Simulation summary

Cu2PdSn (P4/mmm) was studied in PET-OMAD-S (machine-learned potential), where its v_t (polycrystal) equals 1.844 km s⁻¹ and its Debye temperature Θ_D from the average sound velocity equals 254.5 K.
Fr₂Rb₆TeSe₃ (Fmm2) was studied in PET-MAD-S 1.6 (machine-learned potential), where its v_t (polycrystal) equals 1.266 km s⁻¹ and its Debye temperature Θ_D from the average sound velocity equals 116.4 K.
CrWCu8 (P2/m) was studied in PBEsol, where its v_t (polycrystal) equals 2.220 km s⁻¹ and its Debye temperature Θ_D from the average sound velocity equals 326.7 K.
Al₄P₃As (R3m) was studied in PBEsol, where its v_t (polycrystal) equals 4.029 km s⁻¹ and its Debye temperature Θ_D from the average sound velocity equals 483.7 K.
Li₂ZnSnSe₂Te₂ (C2) was studied in PBEsol, where its v_t (polycrystal) equals 1.669 km s⁻¹ and its Debye temperature Θ_D from the average sound velocity equals 185.9 K.
Cr₂IrAu₅ (I4/mmm) was studied in MACE-MPA-0 (machine-learned potential), where its v_t (polycrystal) equals 1.699 km s⁻¹ and its Debye temperature Θ_D from the average sound velocity equals 222.4 K.
Na₄KI₅ (Immm) was studied in PBEsol, where its v_t (polycrystal) equals 1.502 km s⁻¹ and its Debye temperature Θ_D from the average sound velocity equals 152.4 K.
CdZn₄Te₅ (Imm2) was studied in PBEsol, where its v_t (polycrystal) equals 1.932 km s⁻¹ and its Debye temperature Θ_D from the average sound velocity equals 209.1 K.
Sr5EuMg2Ag4 (I4/mmm) was studied in r²SCAN, where its v_t (polycrystal) equals 1.650 km s⁻¹ and its Debye temperature Θ_D from the average sound velocity equals 173.7 K.
Li₂YSbTe₃Se (Pm) was studied in PET-OMAD-S (machine-learned potential), where its v_t (polycrystal) equals 1.892 km s⁻¹ and its Debye temperature Θ_D from the average sound velocity equals 210.5 K.
As measured, BaMoO4 (I41/a) has a Debye temperature of 295 K (calorimetric, relaxation calorimetry at very low temperatures). BaMoO₄ (I4₁/amd) was studied in r²SCAN, where its v_t (polycrystal) equals 1.724 km s⁻¹ and its Debye temperature Θ_D from the average sound velocity equals 217.2 K.
Ag2Zn2In2TeSe5 (P1) was studied in PBEsol, where its v_t (polycrystal) equals 1.753 km s⁻¹ and its Debye temperature Θ_D from the average sound velocity equals 197.0 K.
Within PBEsol, LiInF₄ (Cmmm) is found to have a v_t (polycrystal) of 2.477 km s⁻¹ and a Debye temperature Θ_D from the average sound velocity of 358.1 K.
Ca₂SnGeS₄ (P2/m) was studied in PBEsol, where its v_t (polycrystal) equals 3.170 km s⁻¹ and its Debye temperature Θ_D from the average sound velocity equals 372.2 K.
Li2CaI4 (C2/m) was studied in PBEsol, where its v_t (polycrystal) equals 1.168 km s⁻¹ and its Debye temperature Θ_D from the average sound velocity equals 118.8 K.
Within PBEsol, FePb₂ (P4₂/mnm) (remark: not the ground state) is found to have a v_t (polycrystal) of 1.768 km s⁻¹ and a Debye temperature Θ_D from the average sound velocity of 201.0 K.
K3Sc3Te5Se (Cm) was studied in PET-OMat-S (machine-learned potential), where its v_t (polycrystal) equals 2.110 km s⁻¹ and its Debye temperature Θ_D from the average sound velocity equals 219.6 K.
InGa₃P₃Sb (P3m1) was studied in HSE06, where its v_t (polycrystal) equals 2.998 km s⁻¹ and its Debye temperature Θ_D from the average sound velocity equals 344.8 K.
Ti₂Cr₂CN (Imma) was studied in MACE-MPA-0 (machine-learned potential), where its v_t (polycrystal) equals 5.013 km s⁻¹ and its Debye temperature Θ_D from the average sound velocity equals 753.1 K.
Within PBEsol, RbKSe (Pnma) is found to have a v_t (polycrystal) of 1.668 km s⁻¹ and a Debye temperature Θ_D from the average sound velocity of 169.1 K.
Hg₂Zn₄TeSSe₄ (C2) was studied in PET-OMat-S+D3(BJ) (machine-learned potential), where its v_t (polycrystal) equals 1.847 km s⁻¹ and its Debye temperature Θ_D from the average sound velocity equals 210.6 K.
InAl₄As₃Bi₂ (Imm2) was studied in r²SCAN, where its v_t (polycrystal) equals 2.502 km s⁻¹ and its Debye temperature Θ_D from the average sound velocity equals 274.8 K.
AgSbO₂ (Pnma) was studied in PBEsol, where its v_t (polycrystal) equals 1.276 km s⁻¹ and its Debye temperature Θ_D from the average sound velocity equals 166.7 K.
Within PBEsol, Co₄RuWSi₄ (Cmmm) is found to have a v_t (polycrystal) of 2.429 km s⁻¹ and a Debye temperature Θ_D from the average sound velocity of 356.5 K.
Cd₂Hg₂ZnSTe₄ (Cm) was studied in MACE-MPA-0 (machine-learned potential), where its v_t (polycrystal) equals 1.539 km s⁻¹ and its Debye temperature Θ_D from the average sound velocity equals 159.9 K.
Ba₃SrN₄Cl₂ (P1) was studied in PET-OMAD-S (machine-learned potential), where its v_t (polycrystal) equals 2.132 km s⁻¹ and its Debye temperature Θ_D from the average sound velocity equals 252.6 K.
Within PBEsol, CaMgTi2O6 (R3) is found to have a v_t (polycrystal) of 4.392 km s⁻¹ and a Debye temperature Θ_D from the average sound velocity of 656.1 K.
Ti₆CuRu₂Zn₃ (Cmmm) was studied in PET-OMat-S (machine-learned potential), where its v_t (polycrystal) equals 2.665 km s⁻¹ and its Debye temperature Θ_D from the average sound velocity equals 360.4 K.
As measured, ZrO2 (phase not stated) has a transverse speed of sound of 3660 m/s (ceramic, sample density 5.70 g/cm3). monoclinic ZrO₂ (P2₁/c) was studied in PBEsol, where its v_t (polycrystal) equals 3.934 km s⁻¹ and its Debye temperature Θ_D from the average sound velocity equals 576.0 K.
Within PBEsol, MgRuIn (Pmmm) is found to have a v_t (polycrystal) of 2.723 km s⁻¹ and a Debye temperature Θ_D from the average sound velocity of 332.0 K.
Within PBEsol, Co2Ni4In2BC (I4/mmm) is found to have a v_t (polycrystal) of 2.857 km s⁻¹ and a Debye temperature Θ_D from the average sound velocity of 426.2 K.
Within PBEsol, BaHBrCl (Pm) is found to have a v_t (polycrystal) of 1.571 km s⁻¹ and a Debye temperature Θ_D from the average sound velocity of 177.9 K.